Relaxed structures from a DFT study of interstitial Ni in As2Te3 (C2/m)

They can include metastable forms and reference structures, such as a clean host or a free molecule. Learned potentials proposed many of the starting structures, and made any amorphous part.

A periodic cell (As40NiTe60, charge +2), relaxed in r2SCAN+rVV10:
101
Lattice="-14.6132 0 -0.0479 -6.4507 10.0542 -9.9761 -6.4507 -10.0542 -9.9761" pbc="T T T"
Te -14.782 -0.002 -19.624
As -17.337 -0.013 -18.55
Te -12.634 -1.984 -17.067
Te -19.923 0.013 -17.072
Te -12.656 2.04 -17.081
Te -23.738 0.029 -16.661
Te -16.399 -2.036 -16.621
Te -16.411 2.01 -16.635
As -11.547 -3.985 -15.56
As -18.828 -2.006 -15.566
As -11.555 0.033 -15.564
As -18.825 1.999 -15.576
As -11.593 4.066 -15.592
As -22.4 -2.038 -14.42
As -15.096 -0.029 -14.375
As -22.384 2.028 -14.426
As -15.08 -4.049 -14.339
As -15.089 3.998 -14.332
Te -17.533 -4.028 -13.363
Te -10.218 -1.986 -13.356
Te -17.548 0.016 -13.388
Te -10.229 -6.01 -13.296
Te -10.207 2.04 -13.346
Te -17.514 4.019 -13.303
Te -10.229 6.053 -13.321
Te -21.316 -4.028 -12.897
Te -14.008 -2.034 -12.854
Te -21.34 0.001 -12.895
Te -21.325 4.042 -12.909
Te -13.997 -6.053 -12.804
Te -14.008 1.961 -12.844
Te -14.018 6.027 -12.842
As -9.28 0.087 -11.48
As -9.28 -8.086 -11.393
As -16.642 -6.069 -11.371
As -9.355 -4.064 -11.395
As -16.612 -2.034 -11.39
As -16.621 2.04 -11.405
As -9.277 4.098 -11.408
As -16.61 6.048 -11.384
As -9.294 8.057 -11.393
Te -11.947 -4.105 -10.409
Te -19.172 -1.992 -10.352
Te -11.877 0.069 -10.42
Te -11.86 4.079 -10.363
Te -11.845 -8.099 -10.314
Te -19.187 -6.014 -10.335
Te -19.171 2.029 -10.343
Te -19.163 6.046 -10.329
Te -11.857 8.051 -10.307
Te -8.343 -6.033 -9.686
Te -15.675 -4.002 -9.661
Te -8.292 -1.953 -9.698
Te -15.66 -0.007 -9.665
Te -8.356 2.056 -9.676
Te -15.654 4.014 -9.664
Te -8.337 6.059 -9.657
Te -15.653 8.053 -9.654
Te -15.658 -8.025 -9.642
As -10.716 -1.632 -8.674
As -10.914 2.151 -8.663
As -18.214 -8.038 -8.595
As -10.873 -6.113 -8.641
As -18.232 -3.995 -8.617
As -18.211 0.032 -8.627
As -18.211 4.051 -8.605
As -10.898 6.08 -8.594
As -18.21 8.07 -8.606
Ni -11.926 -3.389 -7.963
Te -13.744 -1.878 -7.183
Te -13.552 2.09 -7.175
Te -13.483 -5.977 -7.136
Te -6.225 -3.995 -7.127
Te -6.235 0.051 -7.132
Te -6.192 4.061 -7.108
Te -13.49 6.07 -7.133
Te -17.309 -5.997 -6.662
Te -17.309 2.01 -6.655
Te -10 3.99 -6.668
Te -17.276 6.042 -6.669
Te -9.868 -4.072 -6.603
Te -17.353 -2 -6.631
Te -10.065 0.032 -6.631
As -12.408 -3.949 -5.696
As -12.535 0.084 -5.69
As -5.189 -1.964 -5.619
As -5.143 2.039 -5.616
As -12.435 4.063 -5.637
As -15.966 -3.999 -4.446
As -8.656 -2.041 -4.377
As -15.96 -0.007 -4.426
As -15.961 4.019 -4.412
As -8.611 1.997 -4.307
Te -11.073 -2.002 -3.327
Te -3.781 0.016 -3.335
Te -11.072 2.017 -3.337
Te -14.883 -2.006 -2.91
Te -14.875 2.002 -2.912
Te -7.555 -0.015 -2.828
As -10.161 -0.025 -1.415
Te -12.717 0.012 -0.357

A periodic cell (As20NiTe30), relaxed in r2SCAN+rVV10 with forces of up to 0.28 eV/Å left:
51
Lattice="-0.8559 0 9.9521 7.3066 -10.0542 0.0239 7.3066 10.0542 0.0239" pbc="T T T"
Te 5.36 -2.005 0.317
Te 5.424 6.008 0.328
Te 5.358 -6 0.398
Te 12.656 0.009 0.394
Te 5.359 1.989 0.384
As 10.281 -4.255 1.393
As 2.853 -2.012 1.438
As 10.156 0.107 1.413
As 2.829 1.987 1.366
As 10.134 4.027 1.419
Ni 9.384 -2.157 1.977
Te 7.419 -8.02 2.75
Te 7.414 -3.901 2.778
Te 7.427 -0.066 2.847
Te 7.414 4.032 2.77
Te 7.472 8.055 2.794
Te 3.636 -4.013 3.387
Te 3.631 0.008 3.383
Te 10.893 2.006 3.429
Te 3.61 4.013 3.422
Te 11.39 -1.99 3.526
As 8.402 -5.99 4.212
As 1.153 0.048 4.229
As 8.72 -1.998 4.266
As 8.403 2.022 4.258
As 8.468 6.015 4.265
As 5.2 -2.011 5.736
As 5.218 6.07 5.719
As 5.253 -6.041 5.774
As 12.542 -0.01 5.764
As 5.268 2.018 5.765
Te 2.737 -2.006 6.595
Te 2.769 2.046 6.551
Te 10.06 3.999 6.588
Te 10.069 -4.03 6.652
Te 10.08 0.026 6.667
Te 6.223 -4.007 7.242
Te 6.229 -0.014 7.243
Te 6.277 8.048 7.212
Te 6.263 -8.021 7.275
Te 6.258 4.019 7.256
As 3.603 3.997 8.509
As 3.533 -4.028 8.566
As 10.841 -2.002 8.57
As 3.545 -0.005 8.56
As 10.888 2.019 8.582
Te 8.258 -2.013 9.445
Te 8.349 -6.049 9.579
Te 1.016 -0.001 9.604
Te 8.339 2.03 9.609
Te 8.317 6.031 9.636

A periodic cell (As40NiTe60, charge +1, atomic moments summing to 0.8 μB), relaxed in r2SCAN+rVV10:
101
Lattice="-14.6132 0 -0.0479 -6.4507 10.0542 -9.9761 -6.4507 -10.0542 -9.9761" pbc="T T T"
Te -14.826 0.007 -19.663
As -17.394 0.031 -18.542
Te -20.067 -0.1 -17.2
Te -12.671 -1.999 -17.096
Te -12.654 2.022 -17.112
Te -23.757 -0.002 -16.659
Te -16.437 -1.991 -16.627
Te -16.321 2.037 -16.639
As -18.91 -1.995 -15.668
As -11.613 -4.024 -15.561
As -11.591 0.019 -15.573
As -11.588 4.028 -15.576
As -18.629 2.317 -15.388
Ni -19.385 0.245 -14.799
As -22.494 -2.036 -14.501
As -22.471 2.051 -14.473
As -15.111 -4.016 -14.38
As -15.105 0.01 -14.439
As -15.093 4.012 -14.401
Te -10.282 -6.033 -13.36
Te -10.287 -2.009 -13.366
Te -10.284 2.036 -13.374
Te -17.597 4.046 -13.424
Te -10.258 6.04 -13.362
Te -17.552 -4.019 -13.338
Te -17.498 -0.034 -13.24
Te -21.279 0.019 -13.097
Te -14.034 -6.029 -12.87
Te -21.378 -4.015 -12.948
Te -14.02 -2.005 -12.899
Te -14.025 2.011 -12.905
Te -21.345 4.018 -12.923
Te -14.037 6.014 -12.883
As -9.347 -8.057 -11.409
As -16.641 -6.05 -11.43
As -9.333 -4.022 -11.439
As -9.393 0.011 -11.405
As -9.35 4.038 -11.405
As -9.348 8.059 -11.403
As -16.606 -2.117 -11.349
As -16.622 2.022 -11.341
As -16.635 6.118 -11.337
Te -19.187 -6.033 -10.356
Te -19.171 -2.026 -10.352
Te -11.884 -8.033 -10.319
Te -11.873 -4.023 -10.317
Te -11.853 0.009 -10.348
Te -19.178 2.005 -10.344
Te -11.875 4.035 -10.318
Te -19.196 6.036 -10.34
Te -11.884 8.055 -10.324
Te -15.674 -8.054 -9.681
Te -8.367 -6.02 -9.699
Te -8.363 -2.001 -9.703
Te -15.671 0.02 -9.668
Te -8.369 2.024 -9.683
Te -8.385 6.041 -9.669
Te -15.692 8.04 -9.667
Te -15.65 -4.07 -9.637
Te -15.671 4.051 -9.623
As -18.226 -8.024 -8.623
As -10.889 -6.011 -8.616
As -18.223 -4.036 -8.599
As -10.871 -2.023 -8.59
As -18.231 -0.015 -8.596
As -10.872 2.051 -8.571
As -18.237 4.025 -8.595
As -10.918 6.057 -8.593
As -18.269 8.068 -8.589
Te -13.512 -1.972 -7.183
Te -13.524 1.997 -7.18
Te -13.571 5.957 -7.177
Te -13.493 -6.007 -7.07
Te -6.209 -4.017 -7.138
Te -6.217 -0.003 -7.137
Te -6.232 4.021 -7.12
Te -17.311 -6.026 -6.685
Te -9.974 -3.992 -6.669
Te -17.31 -2.01 -6.678
Te -17.325 2.008 -6.662
Te -17.337 6.029 -6.659
Te -9.982 0.01 -6.637
Te -10.013 4.024 -6.638
As -12.442 0.009 -5.653
As -12.487 4.007 -5.668
As -12.42 -3.945 -5.645
As -5.142 -2.011 -5.609
As -5.157 2.013 -5.603
As -16.005 4.011 -4.466
As -15.966 -4.013 -4.438
As -8.671 -2.013 -4.407
As -15.985 -0.003 -4.441
As -8.653 2.004 -4.407
Te -11.113 -2.007 -3.378
Te -3.819 -0.001 -3.371
Te -11.095 2.011 -3.369
Te -14.895 -2.009 -2.926
Te -7.577 -0.013 -2.895
Te -14.906 2.011 -2.947
As -10.213 0.034 -1.455
Te -12.749 0.01 -0.378

A periodic cell (As40NiTe60, charge +1, atomic moments summing to 0.8 μB), relaxed in r2SCAN+rVV10:
101
Lattice="-14.6132 0 -0.0479 -6.4507 10.0542 -9.9761 -6.4507 -10.0542 -9.9761" pbc="T T T"
Te -14.814 -0.031 -19.696
As -17.351 -0.054 -18.599
Te -19.983 -0.043 -17.217
Te -12.676 -2.008 -17.138
Te -12.688 2.012 -17.132
Te -16.463 -2.024 -16.677
Te -23.761 -0.028 -16.694
Te -16.384 1.908 -16.593
As -18.921 -2.02 -15.684
As -18.943 1.978 -15.651
As -11.596 -4.023 -15.616
As -11.597 0.014 -15.642
As -11.635 4.033 -15.613
As -22.442 -2.02 -14.454
As -22.451 1.998 -14.463
As -15.113 -4.047 -14.385
As -15.117 -0.009 -14.369
As -15.014 4.003 -14.401
Te -17.536 4.005 -13.574
Te -10.261 -6.031 -13.381
Te -17.556 -4.027 -13.372
Te -10.272 1.997 -13.378
Te -10.262 6.036 -13.391
Te -10.26 -2.022 -13.342
Te -17.553 -0.038 -13.338
Te -21.355 -0.008 -12.958
Te -14.035 -6.039 -12.874
Te -21.377 -4.038 -12.935
Te -14.032 -2.047 -12.875
Te -14.028 1.985 -12.865
Te -21.36 3.996 -12.946
Te -14.03 6.024 -12.865
As -9.309 -8.104 -11.466
As -9.306 -3.982 -11.466
As -16.651 -2.035 -11.457
As -9.355 4.004 -11.455
As -16.62 -6.045 -11.422
As -9.323 0.01 -11.444
As -16.661 1.96 -11.432
As -16.668 6.04 -11.432
As -9.336 7.996 -11.448
Te -11.898 -8.053 -10.362
Te -19.178 -6.028 -10.358
Te -11.89 -4.003 -10.367
Te -19.187 -2.023 -10.375
Te -11.867 0.001 -10.363
Te -19.202 2.008 -10.385
Te -11.897 4.019 -10.363
Te -19.209 6.026 -10.388
Te -11.879 8.025 -10.372
Te -15.686 -8.033 -9.686
Te -8.373 -6.036 -9.684
Te -15.665 -4.039 -9.694
Te -8.342 -1.985 -9.726
Te -15.694 0.028 -9.727
Te -8.375 2.026 -9.714
Te -15.7 4.021 -9.717
Te -8.377 6.01 -9.715
Te -15.707 8.003 -9.747
As -10.923 -6.023 -8.868
As -18.265 8.054 -8.655
As -18.222 -8.032 -8.646
As -18.205 -4.009 -8.647
As -10.879 -1.933 -8.614
As -18.252 0.007 -8.639
As -10.915 2.04 -8.639
As -18.233 4.028 -8.649
As -10.912 6.022 -8.637
Te -6.214 -4.003 -7.163
Te -13.49 -1.998 -7.226
Te -6.218 0.013 -7.15
Te -13.528 2.022 -7.192
Te -13.532 6.017 -7.195
Te -13.789 -6.075 -7.08
Te -6.232 4.028 -7.14
Te -17.353 -6.04 -6.677
Te -17.295 -1.99 -6.718
Te -10.001 0.013 -6.7
Te -17.314 2.016 -6.71
Te -10.009 4.018 -6.69
Te -17.322 6.026 -6.71
Te -9.85 -3.893 -6.595
Ni -11.332 -5.973 -6.534
As -5.13 -2.004 -5.659
As -12.455 0.01 -5.697
As -12.457 4.024 -5.684
As -12.386 -3.96 -5.623
As -5.135 2.035 -5.631
As -15.981 -4.057 -4.485
As -15.989 -0.03 -4.47
As -16.005 4.004 -4.497
As -8.663 -2.039 -4.394
As -8.656 2.002 -4.39
Te -11.11 -1.974 -3.371
Te -3.814 0.008 -3.372
Te -11.106 2.016 -3.397
Te -14.9 -2.039 -2.976
Te -14.929 1.995 -2.952
Te -7.588 0.012 -2.869
As -10.211 -0.001 -1.484
Te -12.754 0.01 -0.403

A periodic cell (As20NiTe30), relaxed in r2SCAN+rVV10:
51
Lattice="-0.8559 0 9.9521 7.3066 -10.0542 0.0239 7.3066 10.0542 0.0239" pbc="T T T"
Te 5.419 6.033 0.321
Te 5.408 -6.042 0.433
Te 5.413 -2.001 0.433
Te 12.764 0.023 0.43
Te 5.459 1.988 0.405
As 10.121 -4.022 0.985
As 2.868 -2.019 1.442
As 10.268 0.018 1.526
As 2.964 1.992 1.499
As 10.17 4.032 1.472
Te 7.077 -4.021 2.735
Te 7.532 -7.978 2.767
Te 7.533 -0.067 2.777
Te 7.438 3.974 2.758
Te 7.442 8.093 2.752
Ni 9.533 -4.03 3.185
Te 3.669 -0.002 3.413
Te 10.974 2.015 3.443
Te 3.552 -4.021 3.496
Te 11.054 -1.99 3.544
Te 3.747 3.99 3.524
As 1.176 0.048 4.222
As 8.359 6.033 4.23
As 8.463 -5.91 4.264
As 8.466 -2.143 4.267
As 8.482 1.963 4.251
As 5.261 1.979 5.741
As 5.213 6.035 5.707
As 5.349 -6.007 5.844
As 5.351 -2.039 5.842
As 12.567 0.033 5.766
Te 2.861 -2.018 6.626
Te 10.091 -4.02 6.687
Te 10.106 0.037 6.675
Te 2.804 1.974 6.657
Te 10.166 4.031 6.655
Te 6.252 4.011 7.194
Te 6.251 8.052 7.194
Te 6.311 -8.054 7.286
Te 6.312 0.008 7.28
Te 6.329 -4.023 7.376
As 10.968 -1.937 8.548
As 3.662 3.951 8.523
As 3.591 -0.02 8.59
As 10.89 2.028 8.616
As 3.629 -4.023 8.653
Te 8.386 -1.915 9.55
Te 8.386 -6.13 9.551
Te 1.09 -0.007 9.657
Te 8.392 2.014 9.686
Te 8.377 6.033 9.672

A periodic cell (As40NiTe60), relaxed in r2SCAN+rVV10:
101
Lattice="-14.6132 0 -0.0479 -6.4507 10.0542 -9.9761 -6.4507 -10.0542 -9.9761" pbc="T T T"
Te -14.786 0.024 -19.616
As -17.336 0.021 -18.565
Te -12.623 -1.98 -17.071
Te -19.936 0.012 -17.105
Te -12.605 2.073 -17.127
Te -23.722 0.036 -16.654
Te -16.406 -2.003 -16.615
Te -16.426 2.026 -16.627
As -11.542 -4.01 -15.569
As -18.838 -1.992 -15.575
As -11.555 0.069 -15.592
As -18.872 2.038 -15.617
As -11.572 4.125 -15.583
As -15.114 -4.039 -14.449
As -22.401 -2.02 -14.387
As -15.096 0.025 -14.425
As -22.424 2.041 -14.371
As -15.142 4.029 -14.395
Te -17.533 -4.024 -13.402
Te -17.525 0.026 -13.371
Te -10.23 -6.05 -13.345
Te -10.235 -1.997 -13.345
Te -10.233 2.028 -13.273
Te -17.566 4.03 -13.328
Te -10.22 6.029 -13.245
Te -14.039 -6.059 -12.912
Te -21.329 -4.032 -12.871
Te -14.039 -2.012 -12.914
Te -21.331 -0.012 -12.894
Te -14.024 2.029 -12.899
Te -21.32 4.011 -12.853
Te -14.062 6.02 -12.863
As -16.58 -6.11 -11.501
As -16.586 -1.959 -11.505
As -9.314 -8.082 -11.412
As -9.309 -4.037 -11.393
As -9.318 0.014 -11.417
As -16.599 2.035 -11.416
As -16.63 6.022 -11.417
As -9.287 4.017 -11.349
As -9.293 8.021 -11.349
Te -19.183 -6.117 -10.475
Te -19.189 -1.938 -10.473
Te -11.859 -8.057 -10.328
Te -11.87 -4.025 -10.336
Te -11.858 0.009 -10.326
Te -19.141 2.009 -10.323
Te -11.844 4.026 -10.291
Te -19.179 6.036 -10.305
Te -11.848 8.039 -10.292
Te -15.675 -4.021 -9.755
Te -15.627 -8.05 -9.721
Te -8.364 -6.014 -9.664
Te -8.359 -2.031 -9.673
Te -15.625 0.002 -9.725
Te -15.647 4.029 -9.678
Te -15.645 8.034 -9.679
Te -8.336 1.982 -9.635
Te -8.329 6.032 -9.612
As -18.269 -4.02 -9.017
As -18.159 -8.04 -8.593
As -10.902 -6.021 -8.611
As -10.896 -2.007 -8.615
As -18.155 0.03 -8.595
As -10.884 2.009 -8.586
As -18.195 4.046 -8.599
As -10.883 6.045 -8.566
As -18.191 8.047 -8.589
Te -13.525 -6.036 -7.156
Te -13.519 -1.998 -7.165
Te -6.576 -4.008 -7.056
Te -6.148 -0.049 -7.145
Te -13.485 2.019 -7.123
Te -6.173 4.011 -7.096
Te -13.47 6.038 -7.095
Ni -18.747 -4.004 -6.782
Te -17.273 1.974 -6.679
Te -17.271 6.029 -6.673
Te -17.191 -6.031 -6.596
Te -10.055 -4.027 -6.609
Te -17.174 -2 -6.591
Te -9.975 -0.021 -6.646
Te -9.951 4.008 -6.643
As -12.5 -4.009 -5.632
As -5.1 -2.076 -5.598
As -12.426 -0.012 -5.643
As -5.106 1.968 -5.617
As -12.381 4.025 -5.595
As -8.648 1.952 -4.451
As -15.957 -4.033 -4.392
As -8.697 -2.053 -4.426
As -15.979 -0.061 -4.4
As -15.943 4.002 -4.403
Te -11.12 -2.022 -3.354
Te -11.075 1.983 -3.394
Te -3.789 -0.011 -3.291
Te -14.87 -2.017 -2.877
Te -7.578 -0.048 -2.927
Te -14.884 1.997 -2.906
As -10.151 -0.048 -1.438
Te -12.692 0.002 -0.339

A periodic cell (As40NiTe60, charge +3, atomic moments summing to 0.9 μB), relaxed in r2SCAN+rVV10:
101
Lattice="-14.6132 0 -0.0479 -6.4507 10.0542 -9.9761 -6.4507 -10.0542 -9.9761" pbc="T T T"
Te -14.785 0 -19.64
As -17.319 -0.008 -18.586
Te -12.663 -1.994 -17.113
Te -19.963 -0.047 -17.093
Te -12.675 2.025 -17.084
Te -23.781 -0.024 -16.664
Te -16.382 -2.019 -16.602
Te -16.428 2.024 -16.513
As -18.947 2.019 -15.69
As -11.592 -3.989 -15.587
As -18.804 -2.02 -15.569
As -11.604 0.021 -15.576
As -11.605 4.04 -15.56
As -22.504 1.984 -14.501
As -22.295 -2.049 -14.389
As -15.102 0.032 -14.402
As -15.126 3.977 -14.393
As -15.05 -4.018 -14.346
Te -10.141 -2.022 -13.363
Te -10.256 6.07 -13.362
Te -10.209 -5.997 -13.299
Te -17.488 -4.014 -13.327
Te -17.542 -0.042 -13.312
Ni -19.233 1.989 -13.279
Te -10.278 2.011 -13.327
Te -17.57 4.055 -13.285
Te -21.214 3.826 -13.041
Te -21.272 -4.026 -12.866
Te -13.976 -1.99 -12.885
Te -21.274 0.097 -12.943
Te -13.987 2.018 -12.887
Te -14.016 6.014 -12.86
Te -13.979 -6.032 -12.816
As -9.296 -8.016 -11.362
As -16.572 -6.063 -11.386
As -9.261 -4.009 -11.368
As -9.353 0.019 -11.362
As -9.23 3.99 -11.383
As -9.279 8.055 -11.43
As -16.541 -2.074 -11.334
As -16.439 2.057 -11.291
As -16.582 6.121 -11.342
Te -19.129 2.031 -10.463
Te -11.778 4.037 -10.35
Te -19.167 6.056 -10.367
Te -11.84 -8.028 -10.289
Te -19.139 -6.007 -10.329
Te -11.814 -4.018 -10.296
Te -19.123 -2.018 -10.339
Te -11.841 -0.008 -10.321
Te -11.839 8.065 -10.297
Te -8.303 6.044 -9.695
Te -15.65 -8.048 -9.623
Te -8.331 -6.015 -9.616
Te -15.616 -4.031 -9.625
Te -8.32 -1.978 -9.634
Te -15.608 0.018 -9.636
Te -8.327 2.017 -9.649
Te -15.601 4.068 -9.623
Te -15.651 8.065 -9.636
As -18.229 0.078 -8.72
As -18.212 -8.047 -8.599
As -10.872 -5.99 -8.582
As -18.205 -4.054 -8.603
As -10.847 -1.983 -8.564
As -10.861 2.041 -8.557
As -18.181 4.159 -8.59
As -10.845 6.049 -8.609
As -18.249 8.103 -8.628
Te -13.484 2.048 -7.15
Te -13.536 -5.971 -7.127
Te -6.181 -3.974 -7.086
Te -13.488 -1.977 -7.133
Te -6.151 0.029 -7.083
Te -6.179 4.048 -7.132
Te -13.448 6.034 -7.139
Te -17.255 2.04 -6.668
Te -9.95 4.013 -6.655
Te -17.311 6.037 -6.712
Te -17.325 -6.051 -6.645
Te -9.98 -3.993 -6.611
Te -17.237 -1.962 -6.581
Te -9.979 0.026 -6.631
As -12.419 -3.985 -5.6
As -12.431 0.042 -5.644
As -5.073 2.051 -5.6
As -12.391 4.043 -5.634
As -5.104 -1.987 -5.535
As -16.117 -3.784 -4.683
As -8.611 -2.015 -4.36
As -15.991 0.106 -4.443
As -15.939 4.022 -4.402
As -8.59 2.006 -4.344
Te -11.055 -1.996 -3.331
Te -3.799 0.064 -3.329
Te -11.033 2.027 -3.325
Te -14.921 -1.979 -3.026
Te -14.868 2.045 -2.892
Te -7.542 -0.006 -2.824
As -10.156 0.022 -1.426
Te -12.727 0.027 -0.392

A periodic cell (As20NiTe30, charge +2), relaxed in HSE06:
51
Lattice="-0.8559 0 9.9521 7.3066 -10.0542 0.0239 7.3066 10.0542 0.0239" pbc="T T T"
Te 5.386 -5.994 0.401
Te 5.389 -2.05 0.402
Te 12.674 0.035 0.416
Te 5.372 1.976 0.386
Te 5.515 6.038 0.409
As 10.327 -4.019 1.239
As 2.876 -2.072 1.411
As 10.121 0.125 1.447
As 2.821 1.879 1.435
As 10.177 4.076 1.429
Te 7.442 -8.069 2.642
Te 7.429 0.024 2.63
Te 7.413 4.032 2.686
Te 7.419 8.03 2.693
Te 7.302 -4.021 2.768
Te 3.551 -4.027 3.444
Te 3.576 0.048 3.396
Te 10.868 1.954 3.419
Te 10.938 -1.753 3.513
Te 3.643 3.766 3.497
Ni 9.845 -4.022 3.551
As 1.075 -0.01 4.136
As 8.404 -6.071 4.221
As 8.392 -1.971 4.214
As 8.366 2.013 4.153
As 8.364 6.028 4.201
As 5.379 -6.055 5.836
As 5.373 -1.989 5.839
As 5.476 6.032 5.757
As 12.626 0.022 5.893
As 5.308 1.994 5.864
Te 10.203 -4.017 6.121
Te 2.887 -1.99 6.579
Te 10.199 4 6.599
Te 10.152 0.015 6.759
Te 2.842 1.997 6.754
Te 6.338 -4.022 7.292
Te 6.282 4.022 7.331
Te 6.285 8.038 7.331
Te 6.307 -8.03 7.379
Te 6.301 -0.008 7.373
As 3.546 -0.076 8.546
As 3.683 -4.023 8.6
As 10.85 2.081 8.565
As 3.628 3.86 8.647
As 10.941 -1.843 8.663
Te 1.048 -0.097 9.584
Te 8.349 2.108 9.597
Te 8.402 -5.98 9.721
Te 8.402 -2.066 9.712
Te 8.454 6.03 9.671

A periodic cell (As20NiTe30, charge +1, net moment 1 μB), relaxed in HSE06:
51
Lattice="-0.8559 0 9.9521 7.3066 -10.0542 0.0239 7.3066 10.0542 0.0239" pbc="T T T"
Te 5.443 -1.959 0.337
Te 5.332 -6.101 0.378
Te 12.674 -0.078 0.428
Te 5.383 2.066 0.376
Te 5.331 6.031 0.371
As 3.113 -1.486 1.366
As 2.883 2.2 1.35
As 10.152 3.818 1.437
As 10.134 -3.974 1.458
As 10.173 -0.067 1.474
Ni 9.15 6.751 2.051
Te 7.384 -7.99 2.658
Te 7.405 -4.027 2.717
Te 7.427 -0.036 2.771
Te 7.495 3.998 2.838
Te 7.204 8.161 2.79
Te 3.551 0.078 3.446
Te 10.917 1.942 3.417
Te 3.551 4.001 3.407
Te 3.777 -4.153 3.523
Te 10.866 -2.069 3.481
As 8.358 -6.038 4.182
As 8.379 -2.045 4.239
As 1.004 0.089 4.155
As 8.461 1.931 4.266
As 8.566 6.021 4.257
As 5.214 -6.029 5.828
As 5.188 -2.087 5.775
As 5.333 2.038 5.787
As 5.286 6.034 5.823
As 12.553 -0.031 5.867
Te 10.123 -4.064 6.637
Te 10.075 -0.026 6.639
Te 2.849 1.975 6.553
Te 2.76 -2.03 6.667
Te 10.09 3.967 6.744
Te 6.215 -8.088 7.322
Te 6.229 -4.037 7.281
Te 6.219 -0.02 7.257
Te 6.277 4.02 7.318
Te 6.24 8.024 7.331
As 3.609 0.106 8.442
As 3.465 -4.061 8.629
As 10.863 -2.012 8.612
As 10.884 1.984 8.612
As 3.597 4.108 8.578
Te 8.373 -5.99 9.611
Te 1.091 0.083 9.559
Te 8.249 5.878 9.605
Te 8.352 -2.02 9.669
Te 8.372 1.916 9.708

A periodic cell (As20NiTe30), relaxed in HSE06 with forces of up to 0.11 eV/Å left:
51
Lattice="-0.8559 0 9.9521 7.3066 -10.0542 0.0239 7.3066 10.0542 0.0239" pbc="T T T"
Te 5.334 -6.041 0.412
Te 5.386 -2.017 0.378
Te 5.374 2.001 0.38
Te 12.609 -0.032 0.48
Te 5.314 5.973 0.503
As 2.885 -1.973 1.433
As 2.881 2.052 1.404
As 10.01 -4.025 1.538
As 10.134 4.047 1.488
As 9.998 -0.012 1.65
Te 7.463 -8.136 2.631
Te 7.394 -4.133 2.705
Te 7.516 8.053 2.726
Te 7.432 -0.051 2.875
Te 7.562 4.036 2.994
Te 3.677 -4.008 3.378
Te 3.638 -0.016 3.384
Te 11.099 2.003 3.398
Te 10.831 -2.063 3.484
Te 3.497 3.967 3.454
As 8.291 -6.113 4.161
As 1.149 -0.003 4.178
As 8.542 6.122 4.301
As 8.392 -1.962 4.404
As 8.885 2.381 4.702
Ni 8.175 0.297 5.233
As 5.132 -2.085 5.691
As 5.216 2.065 5.713
As 5.127 -6.106 5.759
As 12.503 -0.028 5.805
As 5.272 6.044 5.83
Te 2.725 -2.01 6.636
Te 2.782 2.023 6.639
Te 9.933 4.029 6.625
Te 10.12 -4.057 6.677
Te 10.056 -0.092 6.778
Te 6.289 -0.001 7.024
Te 6.169 -8.069 7.228
Te 6.164 -4.081 7.159
Te 6.273 3.998 7.249
Te 6.246 8.057 7.279
As 3.506 0.097 8.505
As 3.561 4.056 8.64
As 3.588 -3.939 8.726
As 10.851 -2.127 8.809
As 10.792 1.918 8.793
Te 1.088 0.011 9.596
Te 8.37 -6.068 9.653
Te 8.327 -2.063 9.738
Te 8.379 6.031 9.717
Te 8.296 1.957 9.779

A periodic cell (As20NiTe30, charge +3, net moment 1 μB), relaxed in HSE06:
51
Lattice="-0.8559 0 9.9521 7.3066 -10.0542 0.0239 7.3066 10.0542 0.0239" pbc="T T T"
Te 5.338 2.008 0.289
Te 5.446 5.951 0.281
Te 5.468 -5.933 0.443
Te 5.36 -1.905 0.383
Te 12.686 -0.013 0.35
As 10.121 0.053 1.153
As 10.271 -4.122 1.419
As 2.82 -1.918 1.371
As 2.856 2.021 1.379
As 10.287 4.285 1.522
Te 7.47 -8.013 2.748
Te 7.474 8.028 2.728
Te 7.632 -3.996 2.811
Te 7.61 -0.02 2.949
Te 7.547 4.019 2.895
Te 3.577 0.002 3.345
Te 3.689 3.965 3.325
Te 3.641 -3.948 3.375
Te 11.178 -1.984 3.446
Te 11.181 2.048 3.548
As 1.109 0.016 4.175
As 8.545 -6.051 4.253
As 8.675 2.005 4.282
As 8.472 6.088 4.304
As 8.682 -2.069 4.373
As 4.897 6.447 5.355
As 5.142 1.878 5.632
As 5.155 -6.061 5.676
As 5.404 -2.063 5.745
As 12.374 0.236 5.656
Te 2.911 -2.04 6.541
Te 9.928 -3.968 6.601
Te 2.699 1.979 6.584
Te 9.968 -0.057 6.656
Te 10.041 4.077 6.73
Ni 8.353 1.986 6.762
Te 6.327 3.768 6.975
Te 6.128 8.129 6.955
Te 6.22 -7.97 7.17
Te 6.274 -4.074 7.226
Te 6.243 0.022 7.207
As 3.487 0.052 8.534
As 3.64 3.944 8.472
As 3.659 -3.836 8.621
As 10.983 -2.073 8.623
As 11.058 2.184 8.773
Te 8.414 2.111 9.534
Te 8.469 -5.993 9.584
Te 1.02 -0.007 9.572
Te 8.436 -2.017 9.669
Te 8.425 6.05 9.673

A periodic cell (As20NiTe30, charge +2), relaxed in DD-RSH-CAM with forces of up to 0.11 eV/Å left:
51
Lattice="-0.8559 0 9.9521 7.3066 -10.0542 0.0239 7.3066 10.0542 0.0239" pbc="T T T"
Te 5.577 6.033 0.231
Te 12.663 0.058 0.426
Te 5.367 1.946 0.397
Te 5.35 -5.982 0.498
Te 5.369 -2.06 0.499
As 10.402 -4.026 1.134
As 2.808 -2.091 1.414
As 2.813 1.823 1.413
As 10.09 4.099 1.427
As 10.114 0.174 1.459
Te 7.319 -8.102 2.598
Te 7.327 0.051 2.622
Te 7.256 4.039 2.606
Te 7.26 8.027 2.599
Te 7.423 -4.021 2.782
Te 3.46 -0.045 3.414
Te 3.405 -4.022 3.461
Ni 10.243 -4.026 3.531
Te 10.762 2.054 3.45
Te 10.866 -1.612 3.583
Te 3.55 3.61 3.561
As 0.924 -0.054 4.093
As 8.231 2.068 4.132
As 8.187 6.036 4.14
As 8.295 -6.183 4.211
As 8.309 -1.875 4.228
As 5.551 6.036 5.82
As 5.53 -6.014 5.918
As 5.541 -2.034 5.911
As 12.643 0.077 5.892
As 5.346 1.949 5.857
Te 10.311 -4.021 6.233
Te 3.015 -2.033 6.535
Te 10.312 4.052 6.57
Te 2.863 1.925 6.738
Te 10.153 0.087 6.755
Te 6.341 3.962 7.355
Te 6.333 8.107 7.354
Te 6.344 -8.031 7.471
Te 6.476 -4.024 7.453
Te 6.353 -0.009 7.456
As 3.584 -0.108 8.539
As 3.718 -4.021 8.621
As 10.958 -1.838 8.576
As 10.877 2.117 8.579
As 3.666 3.856 8.558
Te 1.027 -0.107 9.531
Te 8.318 2.111 9.565
Te 8.454 6.036 9.567
Te 8.435 -6.012 9.686
Te 8.425 -2.038 9.7
